Simulation summary

compound	symmetry	system	functional	remark	calculated E_g (direct) [eV]	measured
WSSe	-	sheet, -1% in-plane biaxial strain	PBEsol	-	1.980	-
rocksalt MgO	-	+3% uniaxial deformation along [111]	HSE06@PBE	-	6.185	unstrained MgO (rock-salt, Fm-3m): band gap = 7.8 eV (approximate)
Al4PAs2Sb	Pmm2	+1.6% uniaxial deformation along [100]	HSE06@PBE	-	1.459	-
TiSiO4	Cmmm	-	WC	-	1.067	-
NaZnHCl2	Pmmm	-	PBEsol+D3(BJ)+U	-	3.717	-
C	Fd-3m	-	GW (G0W0 from PBEsol)	-	7.303	smallest direct gap = 7.3 eV (ultraviolet reflectance with Kramers-Kronig analysis)
PbZnTe2	P3m1	-	HSE06	-	1.865	-
Pb3ZrSn2O9	Cmmm	-	LDA	-	2.599	-
Ge4Si3	R3m	-	HSE06	-	1.439	-
TiO2	P21/c	on the lattice of ZrO2	PBE	-	2.616	unstrained TiO2 (anatase, I41/amd): smallest direct gap = 3.5 eV
CaVAsO6	Cm	(001) plane strained biaxially by +1%	HSE06	-	3.924	-
GaP	Pa-3	-	r2SCAN	-	0.538	GaP (F-43m): smallest direct gap = 2.74 eV (gap at the Γ point)
Sn6SSe3Te2	Pm	in the unit cell of Pb6SSe3Te2	LDA	doubtful: the gap is so narrow that the bands may be crossed or inverted	0.030	-
Rb2PtCl6	Fm-3m	on the lattice of K2PtCl6	HSE06@PBE	-	3.134	-
B6N5P	R32	-	LDA	-	1.779	-
HfZr3O8	Pmm2	+1.2% uniaxial strain along [001]	HSE06@PBE	-	6.306	-
ZrPtGe	F-43m	at 6 GPa	GW (G0W0 from PBE)	-	2.603	-
GeSiN2O	Cm	uniaxial [010] strain of +3%, laterally clamped	LDA	-	3.087	-
calcite-type AlBO3	-	-	PBEsol	-	5.822	-
Hf2Pt2Se3S5	-	sheet, +1.5% in-plane biaxial strain	PBE	-	1.270	-
BaSrTi2O6	Imm2	-	AM05	-	1.999	BaSrTi2O6 (alloy, Pm-3m): smallest direct gap = 3.96 eV (film, optical transmittance)
GeTiO4	P312	-	r2SCAN	-	4.585	-
zincblende AlP	F-43m	(110) plane strained biaxially by +0.5%	LDA	-	3.120	unstrained AlP (zincblende, F-43m): smallest direct gap = 3.62 eV (300 K, excitonic gap, photoluminescence)
matlockite (PbFCl)	-	-	LDA	-	3.167	band gap = 5.2 eV (single crystal, reflection spectroscopy)
GeSnSSe	R3m	-	TASK	-	0.257	-
Na2TiO3	C2/c	+1% uniaxial deformation along [001]	r2SCAN0	-	6.172	-
HfZrSi2O8	I-4m2	-	HSE03	-	6.758	-
Mo2S3Se	-	sheet, +1.5% uniaxial strain along a shortest lattice vector, other dimensions held	HSE06@PBE	-	2.050	-
MoSe2	-	sheet	HSE06@PBE	-	1.930	-
Al2SeS	P3m1	ε_biax = +1.6% in the (0001) plane, all other strains zero	HSE06	-	2.990	-
WMoO6	Imma	+1.5% uniaxial deformation along [010]	PBE0@PBE	-	2.391	-
SnS2	I-42d	-	PBE0	-	3.349	SnS2 (P-3m1): smallest direct gap = 2.88 eV (optical measurement)